DFT results

r2SCAN gives tetragonal BiCdNSr2 (#123) a ΔEf of -0.7 eV/atom.
r2SCAN gives tetragonal GeNi2SiZr (#123) (2/2 superlattice) a ΔEf of -0.7 eV/atom.
PET-OMAD-S (machine-learned potential) gives monoclinic Al2Mg2Si (#10) a ΔEf of 0.1 eV/atom.
PBEsol predicts that monoclinic La2PSe2TeY2 (#6) (1/1 superlattice) has a ΔEf of -1.8 eV/atom.
GAM predicts that monoclinic Pd2Pt2W (#12) (remark: doubtful: it includes the strain energy of another functional's geometry) has a ΔEf of -0.1 eV/atom.
MACE-MPA-0+D3(BJ) (machine-learned potential) predicts that KHSO3 (P-1) has a ΔEf of -1.7 eV/atom.
MS2 gives orthorhombic ordered Hf0.5Zr0.5Ge2 (#38) (1/1 superlattice) (remark: doubtful: it includes the strain energy of another functional's geometry) a ΔEf of -0.6 eV/atom.
r2SCAN gives monoclinic Ir2V (#12) a ΔEf of -0.5 eV/atom.
r2SCAN gives rhombohedral ordered PbSe0.5S0.5 (#166) (2/2 superlattice) a ΔEf of -0.7 eV/atom.
vdW-DF-C09 predicts that monoclinic ordered Hf0.5Ti0.5Te2 (#10) (remark: doubtful: it includes the strain energy of another functional's geometry) has a ΔEf of -0.8 eV/atom.
SevenNet-l3i5+D3(BJ) (machine-learned potential) gives RbKCdO2 (I4mm) a ΔEf of -1.1 eV/atom.
r2SCAN predicts that tetragonal GaHf4Sn (#124) (1/1 superlattice) has a ΔEf of -0.4 eV/atom.
vdW-DF-cx gives tetragonal In2Rh (#123) a ΔEf of -0.3 eV/atom.
PBEsol predicts that orthorhombic ordered Al0.5In0.5B2 (#51) (2/2 superlattice) has a ΔEf of 0.3 eV/atom.
rSCAN predicts that hexagonal As2MoNi (#194) (remark: doubtful: it includes the strain energy of another functional's geometry) has a ΔEf of -0.3 eV/atom.
SG4 gives orthorhombic IrRhSi2 (#31) (2/2 superlattice) a ΔEf of -0.9 eV/atom.
RPA@r2SCAN predicts that cubic Cr4HfTa (#216) has a ΔEf of -0.1 eV/atom.
AM05 gives A15 AuTi3 (remark: doubtful: it includes the strain energy of another functional's geometry) a ΔEf of -0.4 eV/atom.
PBEsol gives Ta2WMn (P4/mmm) a ΔEf of -0.1 eV/atom.
HSE06 gives tetragonal ordered PtIn0.5Ga0.5Si (#115) (1/1 superlattice) (remark: doubtful: it includes the strain energy of another functional's geometry) a ΔEf of -0.6 eV/atom.
PBEsol predicts that AlB2-type CaSi2 (#191) has a ΔEf of -0.4 eV/atom. Experimentally, CaSi2 (R-3m) has a formation enthalpy of -151.04 kJ/mol.
r2SCAN predicts that YCu3AsP (P3m1) (1 + 1 superlattice) has a ΔEf of -0.6 eV/atom.
WC predicts that rhombohedral N2ScTa (#160) (remark: doubtful: it includes the strain energy of another functional's geometry) has a ΔEf of -2.0 eV/atom.
PET-OMat-S+D3(BJ) (machine-learned potential) gives mohite (Cu2S3Sn) a ΔEf of -0.4 eV/atom. In experiments on it, the formation enthalpy is -263.8 kJ/mol (powder, measured enthalpy of 2CuS + SnS reaction).
SOGGA gives Ge2AsP (Amm2) (3 + 3 superlattice) a ΔEf of 0.0 eV/atom.
PBEsol predicts that monoclinic AsSbSe2U2 (#11) (2/2 superlattice) has a ΔEf of -0.8 eV/atom.
PBEsol gives orthorhombic ordered RbSr0.5Ca0.5As0.5P0.5 (#25) (1/1 superlattice) a ΔEf of -0.8 eV/atom.
r2SCAN gives rhombohedral CoIr2NiSc4 (#166) (1/1 superlattice) a ΔEf of -0.8 eV/atom.
PET-OMat-S (machine-learned potential) predicts that Cd2In2BiSbSe2 (Pm) (1 + 1 superlattice) has a ΔEf of -0.3 eV/atom.
r2SCAN predicts that monoclinic As2Nb (#12) has a ΔEf of -0.6 eV/atom.
r2SCAN+SOC gives orthorhombic B3V2 (#63) (remark: doubtful: it includes the strain energy of another functional's geometry) a ΔEf of -0.8 eV/atom. When it is measured, the formation enthalpy is -345.18 kJ/mol (298 K).
MACE-MPA-0 (machine-learned potential) predicts that HfZrInN (P2/c) (2 + 2 superlattice) has a ΔEf of -1.1 eV/atom.